{"compound": "V2TiSiC4", "space_group": "P3m1", "system": "+2.25% uniaxial strain along [0001], other dimensions held", "method": "WC", "computed band gap [eV]": 0.00}
{"compound": "tetragonal Sc2TiAlC", "space_group": "#123", "method": "HSE12s", "computed band gap [eV]": 0.00}
{"compound": "monoclinic Li2SnGeSe3S", "space_group": "#8", "system": "(100) biaxial strain, ε = -0.8%", "method": "HSE06", "computed band gap [eV]": 2.23}
{"compound": "Cs2Na2OI2", "space_group": "I4/mmm", "method": "HSE06", "computed band gap [eV]": 2.81}
{"compound": "VCoSi", "space_group": "F-43m", "system": "+2.4% biaxial strain in the (001) plane", "method": "AM05", "computed band gap [eV]": 0.40}
{"compound": "hexagonal LiCdAs", "space_group": "#186", "method": "HSE06", "computed band gap [eV]": 0.46}
{"compound": "rhombohedral Sc2C3N6", "space_group": "#167", "method": "HSE06", "computed band gap [eV]": 4.71}
{"compound": "rhombohedral NaAg2ScCl6", "space_group": "#148", "system": "+2% [1-100] uniaxial strain", "method": "DD-r2SCANH", "computed band gap [eV]": 6.01}
{"compound": "VRhZn", "space_group": "P4/nmm", "system": "-3% biaxial strain in the (001) plane, other dimensions held", "method": "HSE06", "computed band gap [eV]": 0.00}
{"compound": "monoclinic In2Al2N3As", "space_group": "#6", "method": "r2SCAN+SOC", "computed band gap [eV]": 0.00}
{"compound": "rhombohedral tungsten diboride", "space_group": "#166", "method": "WC", "computed band gap [eV]": 0.00, "measured": "WB2 (P63/mmc): band gap = 0 eV (metallic, no gap)"}
{"compound": "tetragonal Pt3Al", "space_group": "#140", "method": "BEEF-vdW", "computed band gap [eV]": 0.00}
{"compound": "orthorhombic iron diarsenide", "space_group": "#58", "method": "r²SCAN", "computed band gap [eV]": 0.48, "measured": "band gap = 0.2 eV (marcasite)"}
{"compound": "LiTiRhGe", "space_group": "F-43m", "system": "on the lattice of LiHfRhGe", "method": "WC", "computed band gap [eV]": 1.02}
{"compound": "cubic MgLuCu2", "space_group": "#225", "method": "PBEsol", "computed band gap [eV]": 0.00}
{"compound": "monoclinic Pt4Pd3Au5", "space_group": "#8", "method": "r²SCAN", "computed band gap [eV]": 0.00}